{"compound": "In3 La1(111) slab", "space_group": "Pm-3m", "system": "8.1 Å slab", "method": "revPBE", "density of states N(E) averaged over approximately E_F ± 0.2 eV [states/eV per atom]": 0.856}
{"compound": "Hf3 N4 Ti1", "space_group": "R-3m", "method": "PBE", "density of states N(E) averaged over approximately E_F ± 0.4 eV [states/eV per atom]": 0.334}
{"compound": "stishovite (SiO2)", "experimental value": "optical gap = 8.75 eV (single crystal, 290 K, optical absorption threshold)", "method": "HSE06@PBE", "calculated E_gap [eV]": 7.53}
{"compound": "In4As3P", "space_group": "P-43m", "system": "neutral As-on-In antisite, 32-atom cell, from the pure elements", "method": "PBEsol", "remark": "doubtful: it includes the strain energy of another functional's geometry", "defect formation energy [eV]": 1.63}
{"compound": "B2 MnPd", "space_group": "Pm-3m", "system": "(110) surface, 17.4 Å film", "method": "LDA (VWN)", "remark": "not the ground state", "density of states N(E) averaged over approximately E_F ± 0.2 eV [states/eV per atom]": 0.545, "spin polarization around the Fermi energy [%]": -42.78, "maximum local spin moment [μ_B]": 3.970}
{"compound": "C1 N3 Ta2 W2(11-20) slab", "space_group": "P3m1", "system": "4.4 Å slab", "method": "MACE-MPA-0 (machine-learned potential)", "surface energy per unit area [J m-2]": 2.30}
{"compound": "As1 Ga1 In1 P1", "space_group": "P3m1", "system": "Pb incorporated on the In sublattice (next to 3 As and 1 P), on 1 of 8 sublattice sites", "method": "r2SCAN", "remark": "doubtful: it includes the strain energy of another functional's geometry", "substitution energy E_sub [eV]": 1.57}
{"compound": "WMoC", "space_group": "Pna21", "system": "(010) surface, 12.2 Å film", "method": "PBEsol", "density of states N(E) averaged over approximately E_F ± 0.2 eV [states/eV per atom]": 0.588}